Within r²SCAN, Cs3FeCo2F9 (P63/mmc) is found to have a net magnetic moment μ of 0.67 μB per atom.

Ni3TeO6 (R3) ((0001)-plane biaxial strain: -3%, cell clamped out of plane) was studied in r²SCAN, where its net magnetic moment μ equals 0.20 μB per atom.

NbCrP (Pnma) was studied in LAK, where its net magnetic moment μ equals 0.65 μB per atom.

Within PBEsol, TiVO4 (Cmmm) (-1.6% biaxial strain in the (100) plane) is found to have a net magnetic moment μ of 0.17 μB per atom.

Within PBE, BaNiCu9P4 (C2/m) is found to have a net magnetic moment μ of 0.00 μB per atom.

VSSe (P3m1) was studied in PBE+D3(BJ) (remark: doubtful), where its net magnetic moment μ equals 0.15 μB per atom.

Within PBE, Ni is found to have a net magnetic moment μ of 0.65 μB per atom. As measured, it has a saturation moment per atom of 0.6 μB (bulk value).

Mn (Im-3m) was studied in PBE (remark: not the ground state), where its net magnetic moment μ equals 0.87 μB per atom.

pyrochlore Gd2Mo2O7 (+1% strain along [001], no Poisson relaxation) was studied in PBEsol, where its net magnetic moment μ equals 1.64 μB per atom. Measurements on unstrained Gd2Mo2O7 (cubic pyrochlore, Fd-3m) find a saturation moment per atom of 1.436 μB (powder, 2.5 K, magnetisation).

Na7Mn2Sb5 (P21/m) was studied in PBE, where its net magnetic moment μ equals 0.00 μB per atom.

Within WC, NdPd2Si2 (I4/mmm) (+0.8% equibiaxial strain in (001)) is found to have a net magnetic moment μ of 0.67 μB per atom.

Within PBEsol, MoNi2Sn (Fm-3m) is found to have a net magnetic moment μ of 0.26 μB per atom.

MnBr2 (C2/m) (+1.5% [010]/[001] shear strain) was studied in PBE, where its net magnetic moment μ equals 0.00 μB per atom.

HfCoAs (Pnma) was studied in PBE, where its net magnetic moment μ equals 0.00 μB per atom.

Within LDA (VWN), IrCo5 (C2/m) (under uniaxial strain of +1% in the [100] direction) is found to have a net magnetic moment μ of 1.23 μB per atom.

Within HSE06, a 2D form of Cr2I2ClBr3 (+0.5% in-plane biaxial strain) is found to have a net magnetic moment μ of 0.75 μB per atom.

Within RPBE, Fe5Ni3Pt2 (R-3m) is found to have a net magnetic moment μ of 1.76 μB per atom.

Within PBE+U, La2Cu2Cr3O10 (I4/mmm) is found to have a net magnetic moment μ of 0.00 μB per atom.

Pb2FeNbO6 (P4/mmm) was studied in SCAN, where its net magnetic moment μ equals 0.48 μB per atom.

Within PBE+D3(BJ), Sr3Fe2O5Br2 (I4/mmm) (+1.5% biaxial strain in the (001) plane, other dimensions held) (remark: not the ground state) is found to have a net magnetic moment μ of 0.67 μB per atom.

Within PBE, MnP-type CrAs (-0.8% equibiaxial strain in (100)) is found to have a net magnetic moment μ of 1.20 μB per atom. Experiment gives CrAs (zincblende, F-43m) a saturation moment per atom of 1.5 μB (film, 300 K, epitaxial on GaAs(001), field in plane, SQUID magnetometry).

Mn2Cd2N (Cmmm) was studied in PBEsol, where its net magnetic moment μ equals 0.00 μB per atom.

Within PBE, Rh (Fd-3m) is found to have a net magnetic moment μ of 0.53 μB per atom.

Within revPBE, MnN (I-4m2) is found to have a net magnetic moment μ of 0.00 μB per atom.